Simulation summary

| crystal | symmetry | case | functional | remark | result | measured |
|---|---|---|---|---|---|---|
| indium monotelluride | P6₃/mmc, hexagonal | - | r2SCAN+D3(BJ) | - | density of states N(E) averaged over approximately EF ± 0.2 eV 0.303 states/eV per atom; mean carrier speed at the Fermi energy 8.622 10⁵ m/s; ΔE relative to R3m 70.31 meV per atom | - |
| TiNb2MoN4 | P3m1 | - | PBE | - | density of states N(E) averaged over approximately EF ± 0.2 eV 0.393 states/eV per atom | - |
| trigonal tellurium | P3₂21, trigonal | - | PBEsol | - | elastic stiffness c44 45.74 GPa; Poisson's ratio (Voigt–Reuss–Hill average) 0.234; vL (polycrystal) 3.195 km/s; polycrystalline transverse sound velocity 1.883 km/s; Debye characteristic temperature from elastic data 195.5 K | C44 31.3 GPa (single crystal, 295 K, sound velocity), Poisson's ratio 0.33 (hexagonal), longitudinal speed of sound 2610 m/s (hexagonal, 293 K), transverse speed of sound 1.41 km/s (polycrystal, 98% dense, ultrasonic pulse-echo), Debye temperature 152 K (calorimetric, limit T to 0 K) |
| Co₂PtPdSi₂ | P4̄m2, tetragonal | +3% strain applied along the [001] axis | PBEsol | - | average volume per atom 13.7 Å³ per atom | - |
| SrRu2TiO6 | P4/mmm | - | r2SCAN | - | density of states N(E) averaged over approximately EF ± 0.2 eV 0.504 states/eV per atom; spin polarization near the Fermi level -15.62 %; maximum local spin moment 1.149 Bohr magnetons | - |
| Mg4TeSe3 | R3m | - | LDA | - | average volume per atom 27.6 Å³ per atom | - |
| BaCaTi2O6 | P4/mmm | P4/mmm order with 33% unlike pairs | rigid-ion Morse (force field) | - | average volume per atom 12.1 Å³ per atom | - |
| Bi₂Te₂Se | - | nanosheet | PBEsol | - | lowest zone-center optical phonon frequency (negative if imaginary) 38.07 cm⁻¹ | - |
| Cd₂AsCl | P3m1, trigonal | -1.2% (0001) biaxial strain | PBE0 | - | calculated energy band gap 0.00 eV | - |
| HfMn₂ | P6₃/mmc, hexagonal | +1% (112̄0) biaxial strain | PET-MAD-S 1.6 (machine-learned potential) | - | strain energy 1.410 meV per atom; mean in-plane stress (negative in compression) 1.792 GPa | - |
| Pb₂CGe | P3m1, trigonal | - | r2SCAN | - | density of states N(E) averaged over approximately EF ± 0.2 eV 0.391 states/eV per atom | - |
| MoRu₂Co | P6̄m2, hexagonal | - | PBEsol | - | bulk resistivity × MFP, directional mean 5.768 10⁻¹⁶ Ω m²; in-plane ρλ product 5.583 10⁻¹⁶ Ω m²; out-of-plane (c-axis) ρλ product 6.178 10⁻¹⁶ Ω m² | - |
| Ga₄Al₂P₅As | Cm, monoclinic | +2% equibiaxial strain in (001), other strain components zero | PBEsol | - | average distance from each atom to its closest neighbor 2.389 Å; shortest Al–neighbor distance in the first coordination shell 2.381 Å; maximum first-shell Al–neighbour separation r_max 2.456 Å | - |
| α-quartz silica | P3₂21, trigonal | - | BKS (force field) | - | GH 41.34 GPa; VRH-averaged elastic modulus E 92.68 GPa; ΔE relative to P3121 0.00 meV per atom; Poisson's ratio (Voigt–Reuss–Hill average) 0.121; vL (polycrystal) 6.056 km/s; polycrystalline transverse sound velocity 3.976 km/s | shear modulus 45 GPa (quartz), Young's modulus 76 GPa (quartz, single crystal, whisker, tensile along whisker axis), Poisson's ratio 0.084 (low quartz, 296 K), longitudinal speed of sound 6.048 km/s (295 K, Voigt-Reuss-Hill average of measured elastic constants), transverse speed of sound 4.09 km/s (295 K, Voigt-Reuss-Hill average of measured elastic constants) |
| TiNbN₂ | C2/m, monoclinic | - | WC | - | density of states N(E) averaged over approximately EF ± 0.2 eV 0.414 states/eV per atom | - |
| 4H-zinc sulfide | - | - | HSE06@PBE | - | calculated energy band gap 3.17 eV | band gap 3.85 eV (4H) |
| PbSnBr₆ | P312, trigonal | - | LDA | - | formation energy from the elements -1.02 eV atom⁻¹ | - |
| HfZr₂TiO₈ | Pmm2, orthorhombic | - | PBE | - | average volume per atom 11.1 Å³ per atom | - |
| MoAg | P4/mmm, tetragonal | -1.2% (001) biaxial strain | r2SCAN+rVV10 | - | density of states N(E) averaged over approximately EF ± 0.2 eV 0.629 states/eV per atom; mean carrier speed at the Fermi energy 6.240 10⁵ m/s | - |
| TaNb5N6 | P-6m2 | - | PBE | - | density of states N(E) averaged over approximately EF ± 0.4 eV 0.207 states/eV per atom | - |
| Ta₂NbPO₁₀ | Pmm2, orthorhombic | - | HSE06 | - | calculated energy band gap 2.00 eV | - |
| Zr4Co7Ge6 | Im-3m | +3.6% biaxial strain in the (111) plane | PBE | - | lattice parameter along the a axis 8.021 Å; mass per unit volume 7.823 g/cm^3; average distance from each atom to its closest neighbor 2.525 Å; shortest Co–neighbor distance in the first coordination shell 2.428 Å; maximum first-shell Co–neighbour separation r_max 2.571 Å; out-of-plane strain normal to (111) -1.971 % | - |
| Ga3AlAsSb3 | P3m1 | - | MACE-MPA-0 (machine-learned potential) | - | B0 52 GPa | - |
| BeSe | P42/mnm | - | HSE06@PBE | - | calculated smallest direct gap 4.269 eV | BeSe (zincblende, F-43m): smallest direct gap 5.5 eV (direct gap at zone centre) |
| NaNbO3 | R3c | +1.5% uniaxial strain along [0001], other dimensions held | optB86b-vdW | doubtful | hole effective mass (harmonic mean over directions) 2.729 m_0 | - |
| Mn₂HgF₆ | P4₂/mnm, tetragonal | - | PBE+U | - | average volume per atom 14.9 Å³ per atom | - |
| TaNbCo₆ | P6̄m2, hexagonal | - | PBEsol | - | lattice parameter along the a axis 5.098 Å; c-axis lattice parameter 4.093 Å; mass per unit volume 11.31 g/cm^3; average distance from each atom to its closest neighbor 2.448 Å; shortest Ta–neighbor distance in the first coordination shell 2.550 Å; maximum first-shell Ta–neighbour separation r_max 2.568 Å | - |
| hcp thulium | - | -2% strain applied along the [112̄0] axis | PBEsol | - | average volume per atom 30.7 Å³ per atom | unstrained Tm (P63/mmc): volume 30.27 Å³/atom (diffraction) |
| ZrRuGe2Si2 | C2 | -3% uniaxial strain along [010] | RPBE | doubtful: the average over energy may be far from the value at the Fermi level itself, and can even change the other way | density of states N(E) averaged over approximately EF ± 0.2 eV 0.227 states/eV per atom | - |
| CuGaCd | Pmmm, orthorhombic | - | PBEsol | - | average volume per atom 17.5 Å³ per atom | - |
| Al₂AsSb | P4̄m2, tetragonal | - | PBEsol+D3(BJ)+SOC | without LO-TO splitting | highest-frequency Γ mode without LO–TO splitting 365 cm⁻¹ | - |
| B2 MgLa | Pm3̄m, cubic | - | PBE | - | elastic stiffness c44 36.51 GPa; Poisson's ratio (Voigt–Reuss–Hill average) 0.245; vL (polycrystal) 3.803 km/s; polycrystalline transverse sound velocity 2.211 km/s; Debye characteristic temperature from elastic data 232.1 K | - |